[r2SCAN] ScPt2Si (space group Pnma): mean atomic volume = 16.0 A^3/atom
[r2SCAN+rVV10] Mg3Si4O10(O2) (space group Cc): mean atomic volume = 12.0 A^3/atom
[r2SCAN+U+rVV10] TiSnO4 (titanium tin oxide) (space group No. 65), no spin: mean atomic volume = 11.2 A^3/atom
[r2SCAN+rVV10] rock-salt TiN (space group Fm-3m): mean atomic volume = 9.4 A^3/atom; vs lab value: volume 9.49 Å³/atom (diffraction)
[r2SCAN] BaCdBi2 intermetallic (space group No. 139): mean atomic volume = 34.4 A^3/atom
[r2SCAN] ScIr7 (space group Fm-3m): mean atomic volume = 14.5 A^3/atom
[r2SCAN] Sr5Cd3 (space group I4/mcm): mean atomic volume = 39.4 A^3/atom; vs lab value: volume 39.42 Å³/atom (diffraction)
[r2SCAN] Cs16SeF15 (space group No. 225): mean atomic volume = 25.5 A^3/atom
[r2SCAN] κ-FeW4Hf9: mean atomic volume = 19.7 A^3/atom
[r2SCAN] Sc2Zr5O13 (scandium zirconium oxide) (space group No. 2): mean atomic volume = 11.5 A^3/atom
[r2SCAN+rVV10] La2I2Br (space group No. 166): mean atomic volume = 35.7 A^3/atom
[r2SCANh] Cd7Be8SrSi16As32 (space group No. 82): mean atomic volume = 21.5 A^3/atom
[r2SCAN] RbAgIn intermetallic (space group No. 11): mean atomic volume = 34.8 A^3/atom
[r2SCAN] HoGaGe (space group P63/mmc): mean atomic volume = 20.1 A^3/atom
[r2SCAN+rVV10] BaIn2Se4 (barium indium selenide) (space group No. 70): mean atomic volume = 31.2 A^3/atom
[r2SCAN] Ga2Ti5N3 (gallium titanium nitride) (space group No. 166): mean atomic volume = 12.2 A^3/atom